Computed values

formula	symmetry	system	functional	remark	result	measured
RhCu2Al4	C2/m, No. 12	-	r²SCAN	-	calculated density 5.814 g/cm3; nearest-neighbor distance averaged over all atoms 2.557 Å; unit-cell edge length a 8.390 Å; b 2.853 Å; c-axis lattice parameter 8.079 Å; lattice parameter β (conventional cell) 93.64 degrees	-
Mg5AgIn	P4/mmm, No. 123	-	PBEsol	-	frequency of the lowest Γ-point optical mode (negative values denote imaginary frequencies) 87.33 cm^-1	-
Zn4Sn3SiP8	C2, No. 5	biaxial ε_∥ = -1.2%, (001) plane	HSE06	-	V/N 21.4 Å^3/atom	-
PbSnO3	P4mm, No. 99	-	r²SCAN	-	V/N 13.8 Å^3/atom	PbSnO3 (Fd-3m): volume 15.39 Å³/atom (diffraction)
NiCu5	Cmmm	at 10 GPa	HISS	-	V/N 10.9 Å^3/atom	-
LiAgPb2S3	Cm, No. 8	cell parameters taken from NaLiPb2S3	HSE06	-	theoretical bandgap 1.62 eV	-
Ni2AuSn	Amm2, No. 38	-	r²SCAN	-	V/N 14.8 Å^3/atom	-
KTlZn2P2	P-3m1, No. 164	-	r²SCAN	-	unit-cell edge length a 4.037 Å; c-axis lattice parameter 10.18 Å; calculated density 5.041 g/cm3; nearest-neighbor distance averaged over all atoms 2.694 Å	-
MnAl	P4/mmm, No. 123	-	BLYP	-	mean density of states in a window of roughly ±0.2 eV centred on E_F 0.536 states/eV per atom; mean carrier speed at the Fermi energy 4.712 10⁵ m/s; spin polarisation of the electronic states near the Fermi level -39.65 %; maximum atom-resolved spin moment 2.205 μ_B	MnAl (τ, P4/mmm): ordered moment 1.94 μB (for Mn)
Mn2FeCoNi2	P3m1, No. 156	cell parameters taken from Mn2FePtNi2	LDA	-	net magnetization 2.11 Bohr magnetons per atom	-
CsRbPdC2	P3m1	-	PET-OMat-S (machine-learned potential)	-	elastic constant C44 3.91 GPa; polycrystalline Poisson's ratio ν (Hill average) 0.323	-
Cu3Au-type Pt3In	-	uniaxially strained by +0.8% along [110]	OFR2	-	V/N 16.0 Å^3/atom	unstrained Pt3In (Pm-3m): volume 15.86 Å³/atom (diffraction)
α-O	C2/m	-	r²SCAN+D3(BJ)	doubtful	hole effective mass m_h* harmonically averaged over directions 5.394 m0	-
Ni2AuAgPb4	P2/m	on the lattice of Ni2AuAgSn4	r²SCAN+rVV10	-	mean density of states in a window of roughly ±0.2 eV centred on E_F 0.435 states/eV per atom	-
C18H4Cl4N4S4	P-1, No. 2	P = 0.5 GPa	PBEsol+D3	-	theoretical bandgap 1.19 eV	-
HRhS2	Pmn2_1, No. 31	biaxial ε_∥ = +1.6%, (010) plane	r²SCAN+rVV10	-	energy relative to the unstrained structure 4.409 meV atom⁻¹; average in-plane stress (tensile positive) 2.832 GPa	-
VSeSN3Cl2	P-1	-	PBEsol+DMFT	-	highest long-lived on-site d-electron moment in the paramagnetic (PM) phase 0.000 μ_B; maximum equal-time d-shell moment 1.595 μ_B	-
MgZr6Al	Amm2, No. 38	-	EAM (force field)	-	bulk modulus B 95 GPa	-
Ga6SeTe8	P3m1	on the lattice of Sb6SeTe8	LDA	-	mean density of states in a window of roughly ±0.4 eV centred on E_F 0.480 states/eV per atom	-
LiScO2	R-3m, No. 166	-	B3LYP	-	V/N 12.6 Å^3/atom	-
RbAgSiCl6	P312, No. 149	P = 4 GPa	WC	-	V/N 24.1 Å^3/atom	-
BaLuTe2F	P4/mmm	-	PBEsol	-	arithmetic mean of the Voigt and Reuss shear moduli 29.86 GPa; Young's modulus (Voigt–Reuss–Hill average) 75.28 GPa; elastic constant C11 111.5 GPa; elastic constant C12 25.44 GPa; elastic constant C13 13.80 GPa	-
tetragonal ZnV2O4	-	biaxial ε_∥ = +1%, (100) plane	r²SCAN	-	mean density of states in a window of roughly ±0.4 eV centred on E_F 0.460 states/eV per atom; maximum atom-resolved spin moment 1.745 μ_B	unstrained ZnV2O4 (I41/amd): ordered moment 0.65 μB (for V, 1.8 K, neutron powder diffraction)
Pt2AgAuGa4	Pm, No. 6	biaxial ε_∥ = +1%, (010) plane	HSE06	-	mean density of states in a window of roughly ±0.2 eV centred on E_F 0.206 states/eV per atom; energy relative to the unstrained structure 1.231 meV atom⁻¹; average in-plane stress (tensile positive) 1.186 GPa	-